Simulation summary

When orthorhombic Y7FeGe (Immm, no. 71) is calculated with PBE, the volume is 28.0 Å³ per atom. We ran r2SCAN+rVV10 on trigonal Li2Mn3Te4 (P-3m1, no. 164) and found that its volume is 26.1 Å³ per atom. We ran r2SCAN+rVV10 on orthorhombic CsCoFeSe3 (Ama2, no. 40) and found that its volume is 27.2 Å³ per atom. We ran r2SCAN+D4 on monoclinic Hg4O2BrF (Pc, no. 7) and found that its volume is 20.4 Å³ per atom. We ran HSE06 on orthorhombic RuP (Pnma, no. 62) and found that its volume is 13.2 Å³ per atom. When VAsO4 (Cmcm) is calculated with r2SCAN+U, the volume is 11.6 Å³ per atom. Experimentally, CsH (Fm-3m) has a volume of 32.40 Å³/atom (diffraction). We ran r²SCAN on rock-salt CsH (Fm-3m) and found that its volume is 32.4 Å³ per atom. We ran r²SCAN on hexagonal Lu2CS (P6_3/mmc, no. 194) and found that its volume is 17.5 Å³ per atom. When NaSr2LaTi4O12 (P-42m) is calculated with r2SCANh, the volume is 11.6 Å³ per atom. We ran r²SCAN on rhombohedral TiFeCoSn (R-3m, no. 166) and found that its volume is 14.1 Å³ per atom. When tetragonal Rb4NaCr3F12 (I4_1md, no. 109) is calculated with r2SCAN+U, the volume is 15.0 Å³ per atom. When cubic ArCaSiF6 (F-43m, no. 216) is calculated with PBE, the volume is 15.1 Å³ per atom. As measured, TbScO3 (Pnma) has a volume of 12.39 Å³/atom (diffraction). We ran PBE on orthorhombic TbScO3 (Pnma, no. 62) and found that its volume is 12.6 Å³ per atom. We ran r²SCAN on trigonal HfAl4C4 (P-3m1, no. 164) and found that its volume is 11.7 Å³ per atom. When orthorhombic LiOsO2(OH)2 (Fdd2, no. 43) is calculated with r²SCAN, the volume is 8.2 Å³ per atom. In experiments on VSn2 (Fddd), the volume is 20.24 Å³/atom (diffraction). We ran PBE on orthorhombic VSn2 (Fddd, no. 70) and found that its volume is 20.5 Å³ per atom.